DFT results

GGA-PBEsol gives LuRu2Ga2B (P4/mmm) an intrinsic resistivity at 300 K of 31 μΩ cm.
HSE gives Al2CoY (Cmcm) (+1.5% strain applied along the [100] axis) a N(E) within ~0.2 eV of E_F of 0.512 states/eV per atom, a strain energy E_s of 1.534 meV/atom and an axial stress under uniaxial loading (tensile positive) of 1.852 GPa.
HSE predicts that wurtzite ZnO ((10-10) biaxial strain, ε = -3%) has a lowest optical-branch frequency at the BZ center (negative for an imaginary mode) of 94.22 cm⁻¹.
DD-r²SCANH predicts that K2LiScI2Br4 (I4/m) (+0.75% biaxial strain in the (110) plane) has a calculated band gap of 5.5 eV.
HSE gives Li2KSb (Amm2) (remark: doubtful) a directional harmonic mean hole mass ⟨1/m_h*⟩⁻¹ of 0.404 m0.
GGA-PBEsol predicts that Zn2RhTa (P4mm) has a Debye temperature (elastic) of 317.9 K.
HSE gives ZrY2P3 (I4/mmm) ((001) plane strained biaxially by +1%, remaining dimensions unchanged) a calculated band gap of 0.0 eV.
rev-vdW-DF2 predicts that InSCl (R3m) (remark: without LO-TO splitting) has a highest phonon wavenumber at q = 0 (without LO–TO splitting) of 340 cm⁻¹.
GGA-PBEsol predicts that Co2TiP2 (P-3m1) has a ΔH_f of -0.9 eV per atom.
r²SCAN+rVV10 predicts that 2H-MoTe2 (P63/mmc) (-1.5% uniaxial strain along [1-100], other dimensions held) has a calculated minimum vertical band gap of 1.142 eV. In experiments on MoTe2 (P63/mmc), the smallest direct gap is 1.06 eV (roughly, as the A exciton's energy, at an unstated temperature, by spectroscopic ellipsometry, on exfoliated multilayer flakes).
DFT-LDA gives SnGeSi6 (Pmm2) (at 4 GPa) (remark: without LO-TO splitting) a highest phonon wavenumber at q = 0 (without LO–TO splitting) of 502 cm⁻¹.
GGA-PBEsol gives TiCu4Te4 (I-42m) (-0.75% strain applied along the [110] axis) a volume per atom of 23 Å3/atom.